Calculated properties

Formula, Space group, System, Functional, Volume [A^3/atom], experiment
VInN2Cl2, No. 8, -2% (100) biaxial strain, LDA, 17.0, -
Sr2IrO4, I4/mmm, at 1.5 GPa, PET-MAD-S 1.6 (machine-learned potential), 13.7, Sr2IrO4 (I41/acd) at ambient pressure: volume = 13.89 Å³/atom (diffraction)
TaNb3VN5, Cm, -2.4% biaxial strain in the (001) plane, PET-OMat-S (machine-learned potential), 10.3, -
SnCdSSe, No. 160, -, SevenNet-l3i5 (machine-learned potential), 24.3, -
Ga2SrSe4, No. 66, +1.2% (010) biaxial strain, MACE-MPA-0 (machine-learned potential), 28.3, -
NbYO4, No. 13, -, GGA-PBE, 12.5, NbYO4 (C2/c): volume = 12.36 Å³/atom (diffraction)
Sn2PdAu, No. 164, -, WC, 21.4, -
GdAsO3, No. 14, -, PBE+U, 14.8, -
SrPbF4, R-3m, -, GGA-PBE, 17.4, -
SnPbPF, No. 38, pressure: 4 GPa, PET-MAD-S 1.6 (machine-learned potential), 21.5, -
BiCuO2, No. 71, -0.75% (010) biaxial strain, LAK, 17.2, -
Sb4SeTe5, P1, +2% biaxial strain in the (100) plane, r2SCAN+D3(BJ), 32.8, -
Ga, No. 166, -, r²SCAN, 21.7, "Ga (Cmcm): volume = 18.63 Å³/atom (220 K, diffraction)"
LiIO3, P63, +2% uniaxial strain along [0001], GGA-PBEsol, 13.0, unstrained LiIO3 (P63): volume = 13.44 Å³/atom (diffraction)
Zn2SeS, No. 156, uniaxial strain ε = +2% along [11-20], PET-OMat-S (machine-learned potential), 22.1, -
TiZrHf2Si4, No. 25, -, GGA-PBEsol, 16.6, -
CuLuSrS3, No. 63, -1.5% (001) biaxial strain, GGA-PBE, 20.9, "unstrained CuLuSrS3 (Cmcm): volume = 21.15 Å³/atom (298 K, diffraction)"
oxyvanite (V3O5), -, -1% (001) biaxial strain, GGA-PBEsol, 9.9, unstrained V3O5 (C2/c): volume = 10.17 Å³/atom (diffraction)
TiHfO4, No. 115, -, GGA-PBEsol, 10.2, -
Zn2Hg2BeTe5, No. 160, -, PBEsol+D3(BJ), 28.3, -
M'-type TaYO4, -, -1.5% (001) biaxial strain, GGA-PBE, 12.3, unstrained TaYO4 (P2/c): volume = 12.22 Å³/atom (diffraction)
Al3P2As, No. 164, -, PET-OMAD-S (machine-learned potential), 16.6, -
Fe2CoNi, P4/mmm, -1% biaxial strain in the (001) plane, MACE-MPA-0 (machine-learned potential), 11.7, -
Pb2SiC, Cm, -, r²SCAN, 21.8, -